formula, symmetry, case, experiment, functional, remark, cell volume per atom [Å³ per atom]
Li2BeSnSe4, I-4, at 1 GPa, -, HSE06, -, 22.4
ClBr, P2₁/c, -, -, r²SCAN+D3(BJ), -, 31.9
Al5Te6, C2/m, -, -, MACE-MPA-0 (machine-learned potential), -, 26.2
SbPOCl₈, Pnma, at 1.5 GPa, SbPOCl8 (Pnma) at ambient pressure: volume = 26.86 Å³/atom (diffraction), rev-vdW-DF2, -, 24.2
ScZrTaO₆, P4₂nm, -, -, PBEsol, -, 12.1
Y₂Pt₁₀Zn₃Ga, Amm2, -, -, PBEsol, -, 15.5
GeSi₅, P3m1, +2.4% uniaxial strain along [11-20], -, PBEsol, -, 20.7
VMn₃Se₆, R3̄, -, -, r2SCAN, -, 20.9
CoCu₅Pd₃, Imm2, -, -, SevenNet-0 (machine-learned potential), -, 13.0
Hf₆GeAs₂, P6̄, -, -, PET-MAD-S 1.6 (machine-learned potential), -, 19.2
PtTe2, P-3m1, -1% biaxial strain in the (0001) plane, unstrained PtTe2 (P-3m1): volume = 24.43 Å³/atom (diffraction), LDA, doubtful: it relaxed to a cell whose proportions differ from the given one's by over 8%, 23.7
Au₂AgSb, P4/mmm, -, -, PET-OMat-S (machine-learned potential), -, 19.8
L21 Ni₂CuSn, -, -, volume = 13.05 Å³/atom (diffraction), r2SCAN, -, 12.9
Ag2Al5, C2/m, -, -, AM05, -, 16.2
tetragonal dimolybdenum nitride, -, +1.6% uniaxial strain along [110], unstrained Mo2N (I41/amd): volume = 11.76 Å³/atom (diffraction), PBEsol, -, 11.9
C₆H₅NO₂, P1̄, at 1 GPa, "C6H5NO2 (P-1) at ambient pressure: volume = 9.91 Å³/atom (295 K, diffraction)", HSE06+D3, doubtful: two programs disagree under rVV10, 9.0
Ge₂HgS₂Te, P3̄m1, at 4.5 GPa, -, AM05, -, 20.7
Se (selenium), Pm3̄m, -, "Se (P21/c): volume = 29.81 Å³/atom (299 K, diffraction)", HISS, -, 21.5
Sr2Pd3ZnGe4, P-4m2, -1% uniaxial strain along [001], -, PET-OMat-S (machine-learned potential), -, 20.4
Mn₃Pt₅, P2/m, +1% biaxial strain in the (001) plane, -, PBEsol, -, 14.4
Ba₂SrIrO₆, Fm3̄m, -, "Ba2SrIrO6 (R-3m): volume = 15.63 Å³/atom (298 K, diffraction)", GAM, -, 16.4
FeCo₃Pt, P2₁/m, -1.5% biaxial strain in the (001) plane, -, PBEsol, -, 11.5
Na₂AgAuSe₂, P6̄m2, -, -, LDA, -, 21.1
URuSn₅, P4/mmm, -, -, MACE-MPA-0 (machine-learned potential), -, 23.4
TaNb2MoS8, Pmm2, +0.5% uniaxial strain along [100], -, rev-vdW-DF2, -, 19.1
In₂Ga₂NSb₃, P3m1, -, -, PET-OMat-S (machine-learned potential), -, 28.6
Zr₂Sn₂FeCo, P42₁2, -, -, r2SCAN, doubtful, 18.4
Mg5HgS4Te2, P3m1, -, -, MACE-MPA-0+D3(BJ) (machine-learned potential), -, 26.4
Si (silicon), I4/mmm, -, "Si (Fd-3m): volume = 20.02 Å³/atom (298 K, diffraction)", HSE06, -, 14.2
CdHg₃MgSe₅, Imm2, at 1.5 GPa, -, r2SCAN, -, 28.0
BaFeS₂O₈, P3̄m1, -1.5% uniaxial strain along [0001], -, PET-OMat-S (machine-learned potential), -, 15.0
BaAgSeF, P4/nmm, -, -, PBEsol, -, 21.4